DFT (PBE) run on NbAs (#186) finished: V/N = 20.9 Å^3/atom; vs observed: NbAs (I41md): volume = 17.39 Å³/atom (diffraction)
r2SCAN meta-GGA run on CdHg3Zn2O6 (#156), under 9 GPa pressure finished: V/N = 14.1 Å^3/atom